crystal  symmetry  system  measured  method  remark  result
MgZr2Pd9  P4/mmm  neutral magnesium-on-palladium antisite (site 2 of 4), pure-element reservoirs, 24-atom supercell  -  DFT-r2SCAN  -  E_form 0.5 eV
hexagonal La2O3  P-3m1  -  a = 3.93, c = 6.139 Å (powder X-ray diffraction)  DFT-r2SCAN  -  lattice parameter along the a axis 3.935 angstrom; lattice constant c 6.126 angstrom
SrZn3Ga9  P-1  neutral Ga vacancy (next to 10 Ga, 1 Sr and 3 Zn), 26-atom cell  -  DFT-r2SCAN  -  electronic density of states near the Fermi level (within about 0.4 eV) 0.334 states/eV per atom
La2Pd2In  P4/mbm  neutral palladium-on-indium antisite, pure-element reservoirs, 30-atom supercell  -  DFT-HSE06  doubtful: it includes the strain energy of another functional's geometry  E_form 0.2 eV